First-principles data

With rVV10, we obtain for LaScH2I4 (space group C2/m, #12) (remark: doubtful: the result may have an error that comes from the set-up or the analysis) an orientationally averaged effective hole mass (harmonic average) of 2.154 mₑ.

With PBEsol+DMFT, we obtain for FeCu12In3 (space group P4/mmm) (+1.5% uniaxial strain along [100]) a largest lasting magnetic moment of any d shell in the paramagnetic regime of 2.439 Bohr magnetons and a max. instantaneous d moment of 2.654 Bohr magnetons.

Calculations on monoclinic CdSiO3 (-2% uniaxial strain along [010]) with HSEsol yield a computed minimum direct energy gap of 4.331 eV. In the lab, unstrained CdSiO3 (P21/c) shows a band gap of 5.1 eV (powder, 10 K, synchrotron UV-VUV luminescence excitation edge).

Calculations on FeIr4In3 (space group P4/mmm, #123) (+2.4% biaxial strain in the (001) plane, other dimensions held) with HSE06 yield a computed E_gap of 0.00 eV.